{"compound": "monoclinic indium(II) selenide", "method": "r2SCAN+D4", "volume [Å³ per atom]": 27.3}
{"compound": "Co₃NiSi₈", "space_group": "I4/mmm", "system": "neutral interstitial Ni, 24-atom cell, from the pure elements", "method": "r²SCAN", "remark": "doubtful: it includes the strain energy of another functional's geometry", "formation energy [eV]": 0.27}
{"compound": "In₂AlSb₃", "space_group": "I4̄m2", "system": "(100) surface plane, 4.6 Å film", "method": "r²SCAN", "ionization energy [eV]": 5.08}
{"compound": "WMoSe₄", "space_group": "Pmmn", "system": "2D sheet, 4 layers", "method": "HSE", "theoretical smallest direct gap [eV]": 1.676, "lab value": "bulk WMoSe4 (alloy, P63/mmc): smallest direct gap 1.56 eV (optical absorption at room temperature)"}
{"compound": "Mg₂CdPbF₈", "space_group": "I4/mmm", "method": "r²SCAN", "hole mass (harmonic mean over directions) [m_e]": 2.646}
{"compound": "Sc₂InGaO₆", "space_group": "P3̄m1", "system": "(101̄0) surface plane, 11.7 Å film", "method": "HSE", "electron affinity [eV]": 2.93}
{"compound": "BeZn₂S₂Se", "space_group": "P3m1", "system": "(112̄0) surface plane, 3.7 Å film", "method": "GGA-PBEsol", "surface energy [J/m²]": 0.33}
{"compound": "Ga₃AsSb₂", "space_group": "P3m1", "system": "neutral interstitial H, 24-atom cell, from the pure elements", "method": "PET-MAD-S 1.6 (machine-learned potential)", "formation energy [eV]": 1.13}
{"compound": "InGa₂Sn₃", "space_group": "I4̄m2", "method": "r²SCAN", "density of states within about 0.4 eV of the Fermi level [states/eV per atom]": 0.522}
{"compound": "ZrSeTe", "space_group": "P3m1", "system": "2D sheet, 4 layers", "method": "LDA (VWN)", "density of states within about 0.2 eV of the Fermi level [states/eV per atom]": 0.266}
{"compound": "Sc2Sb2S3Te3", "system": "sheet", "method": "r²SCAN", "remark": "doubtful", "ionization energy [eV]": 5.77}
{"compound": "NbWSe₂Te₂", "space_group": "P6̄m2", "system": "Ta at the W position, 1 in 4", "method": "PET-OMAD-S (machine-learned potential)", "remark": "doubtful: it includes the strain energy of another functional's geometry", "substitution energy [eV]": -0.66}
{"compound": "W₃MoTe₈", "space_group": "Pm", "system": "Bi at the Te position (site 6 of 8), 12.5% Bi", "method": "PBE+D3(BJ)", "lattice constant a [Å]": 6.281, "lattice constant b [Å]": 3.468, "lattice constant c [Å]": 13.37, "mean distance from the doped site to its 3 nearest neighbours [Å]": 2.853, "change in volume per atom [%]": -0.466}
{"compound": "LaMn₂Si₂", "space_group": "I4/mmm", "system": "(101) surface plane, 11.1 Å film", "method": "DFT-LDA", "density of states within about 0.2 eV of the Fermi level [states/eV per atom]": 0.789, "spin polarisation near the Fermi level [%]": -14.28, "largest spin moment on one atom [μB]": 3.096}
{"compound": "Zr3NbC4", "space_group": "R-3m", "system": "neutral Zr-on-Nb antisite, 32-atom cell, from the pure elements", "method": "GGA-PBEsol", "remark": "doubtful: it includes the strain energy of another functional's geometry", "formation energy [eV]": -0.74}
{"compound": "AlGaPSb", "space_group": "Pm", "method": "r²SCAN", "shear modulus (Hill average) [GPa]": 39.17, "Young's modulus (Hill average) [GPa]": 98.23, "Poisson's ratio (Hill average)": 0.254, "Vickers hardness (empirical estimate) [GPa]": 5.915, "longitudinal speed of sound in a polycrystal [km/s]": 5.310, "transverse speed of sound in a polycrystal [km/s]": 3.050}